According to r2SCAN+rVV10, Ca2ZnF6 (space group P-31m) has a shear modulus μ of 34 GPa and a tensile modulus of 90 GPa.
At the DFT (r2SCAN) level, Sr2CuAl7 (space group I4/mmm) shows a shear modulus μ of 46 GPa and a tensile modulus of 110 GPa.
According to r2SCAN+rVV10, AgCrP2Se6 (space group C2) has an E_exfol of 16.6 meV/Å^2.
At the r2SCAN+rVV10 level, Tl2Cu2SnTe4(110) surface (space group Ibam) shows a work function of 4.68 eV.
According to DFT (r2SCAN), In17WMo3O36 (space group P1) has a total magnetic moment per atom of 0.00 μB/atom.
At the DFT (PBEsol) level, RbRe3As2 (space group C2/m) shows a density ρ of 10.62 g/cm3, an energy above the convex hull of competing phases of 12 meV atom⁻¹ and a DOS(EF) of 0.35 per eV per atom.
At the r2SCAN+rVV10 level, ErAsTe(101) surface (space group Pnma) (remark: 4f levels left out) shows an ionisation energy of 4.33 eV.
At the DFT (r2SCAN) level, NiSn(BO3)2 (space group R-3) shows a bulk modulus of 178 GPa.
According to DFT (r2SCAN), Nb4C2P (space group Cmcm) has a shear modulus μ of 88 GPa and a tensile modulus of 237 GPa.
According to DFT (r2SCAN), TiMoN2 (space group Pmmn) has a density ρ of 7.39 g/cm3, an energy above the convex hull of competing phases of 51 meV atom⁻¹, a cohesive energy of 6.17 eV per atom and a DOS(EF) of 0.17 per eV per atom.
According to DFT (r2SCAN), a dilute Pb dopant in C49 titanium disilicide has a solution energy of Pb of 2.50 eV, a solution energy of Pb referenced to its chemical potential at saturation of 2.50 eV and a ΔV_rel(Pb) of 14.0 Å3.
At the DFT (r2SCAN) level, Zr3SnO8 (space group P2) shows a density ρ of 5.85 g/cm3, an energy above the convex hull of competing phases of 46 meV atom⁻¹ and a cohesive energy of 6.82 eV per atom.
At the DFT (r2SCAN) level, YNiSn(210) surface (space group Pnma) (NM calculation) shows a work function of 3.62 eV.
At the DFT (r2SCAN) level, CaCu4As3 (space group P4/mmm) shows a formation energy per atom of -0.35 eV per atom.
According to hybrid DFT (HSE06), silicon(IV) oxide (SiO2) (space group Cm) has a calculated minimum direct band gap of 7.41 eV. Experimentally, SiO2 (P42/mnm) has an optical gap of 8.75 eV (single crystal, 290 K, optical absorption threshold).
At the r2SCANh level, Bi17Sc6InO36 (space group P1) shows a formation energy per atom of -1.86 eV per atom.
At the DFT (r2SCAN) level, HfTa3Si2 (space group Fmm2) shows a V/N of 16.5 Å³ per atom.
According to r2SCAN+rVV10, the (010) surface of CaTe3 (space group Cmcm) has a work function of 5.25 eV.
At the the study of a defect (r2SCAN, against HSE06's band edges) level, a F_i center in Sr9Sn3O2 (space group P-3m1) shows an energy of formation of the defect with the Fermi energy at the gap centre, in the growth limit that favours it of -0.32 eV and an interstitial formation energy at mid-gap (elemental reference) of -6.68 eV.
According to HISS, defect chalcopyrite cadmium gallium sulfide has a band gap calculated with HISS of 3.82 eV and a calculated HISS minimum direct gap minus fundamental gap of 0.00 eV. In the lab, it shows a band gap of 3.44 eV (single crystal, photoelectric measurements).
According to RPBE, ε-Cu3Sn(001) surface (space group Pmmn) has a sulfur adsorption energy calculated with the RPBE functional of -0.744 eV.
At the DFT (r2SCAN) level, BaLaSi2 (space group Cmcm) shows a shear modulus μ of 33 GPa and a tensile modulus of 79 GPa.
According to r2SCAN+rVV10, KAlSb4 (space group Pnma) has a V/N of 32.9 Å³ per atom.
According to a learned potential, on slabs that it relaxed and DFT didn't, low-temperature monoclinic bismuth orthophosphate has an average surface energy of the equilibrium crystal shape from slabs relaxed with a machine-learned potential rather than DFT of 0.64 J m-2, a percentage area of the dominant form in the equilibrium habit, from slabs optimised with a machine-learned interatomic potential and not DFT of 22 %, a flatness of the Wulff construction from slabs optimized with a machine-learned interatomic potential and not with DFT of 1.28, an elongation of the Wulff polyhedron based on surface slabs relaxed by a machine-learned force field instead of DFT of 1.224 and a sphericity of the equilibrium crystal shape from slabs relaxed with a machine-learning potential rather than DFT of 0.91.
At the DFT (r2SCAN) level, Ba2GaGeN (space group P2_1/m) shows a shear modulus μ of 25 GPa and a tensile modulus of 64 GPa.
According to r2SCAN+rVV10, BeCN2 (space group I-4m2) has a calculated band gap Eg of 4.08 eV.
According to the study of a defect (r2SCAN+rVV10, against HSE06's band edges), a Si_P center in Al2BiP (space group I-42d) has an energy of formation of the defect with the Fermi energy at the gap centre, in the growth limit that favours it of 0.56 eV.
According to r2SCAN+rVV10, K2U3Te4O18 (space group P-1) has a total magnetic moment per atom of 0.00 μB/atom.
At the DFT (r2SCAN) level, Sc3TiO6 (space group P2_1/m) shows a bulk modulus of 178 GPa.
At the r2SCAN+rVV10 level, Ag2Al2SeS3(20-1) surface (space group C2) shows an E_surf of 0.61 J m-2.
At the hybrid DFT (HSE06) level, aluminium orthovanadate (AlVO4) (space group P-1) shows a formation energy per atom of -2.72 eV per atom.
According to DFT (r2SCAN), Sc5SeS5 (space group C2/m) has a crystal elongation from the Wulff construction of 1.02, a flatness of the minimum-surface-energy crystal shape of 1.16, a dominant facet family's share of the equilibrium crystal shape (ECS) area of 37 %, an area-weighted mean surface energy from the Wulff construction of 0.582 J m-2, a formation energy of a 5-nanometer particle of -2.019 eV per atom and a Wulff shape sphericity Ψ of 0.81.